DFT results

r2SCAN run on SnTaNbO₆ (space group Cm) finished: volume = 14.9 Å³ per atom
r2SCAN run on Rb₄IBr₃F₄ (space group Amm2) finished: volume = 27.6 Å³ per atom
PBEsol run on Ag₇Cu₂ (space group P-1) finished: volume = 15.5 Å³ per atom
r2SCAN+rVV10 run on Sn2Ge2SeTe3 (space group Pm) finished: volume = 29.0 Å³ per atom
PBEsol run on Zr₄NiGa (space group P4/mcc) finished: volume = 18.8 Å³ per atom
PBEsol run on RbCdSbBr5Cl (space group P1) finished: volume = 36.3 Å³ per atom
PET-OMat-S (machine-learned potential) run on HfMoGe (space group Pnma) finished: volume = 17.3 Å³ per atom
HSE06 run on ordered Ba₀.₂₅Sr₀.₇₅Po (space group Pm-3m) finished: volume = 41.6 Å³ per atom
MACE-MPA-0 (machine-learned potential) run on Mn₂Ga (space group I4/mmm) finished: volume = 12.1 Å³ per atom
r2SCAN run on SrMg₂Rh (space group Cmcm) finished: volume = 24.5 Å³ per atom
HSE06 run on Cs₂AlH₄F (space group P4/mmm) finished: volume = 20.3 Å³ per atom
HSE06 run on LaTaN2O (space group P21/m) finished: volume = 17.5 Å³ per atom
MACE-MPA-0 (machine-learned potential) run on RhPt3 (space group Fmmm) finished: volume = 15.3 Å³ per atom
r2SCAN run on Sn (space group P4₃2₁2) finished: volume = 31.1 Å³ per atom [observed: Sn (I41/amd): volume 27.06 Å³/atom (298 K, diffraction)]
r2SCAN run on ordered Hf₀.₅Ti₂.₅Si₂ (space group P4/m) finished: volume = 15.6 Å³ per atom
SevenNet-l3i5 (machine-learned potential) run on WRuO₄ (space group Cmmm) (remark: doubtful: it relaxed to a cell whose proportions differ from the given one's by over 8%) finished: volume = 11.5 Å³ per atom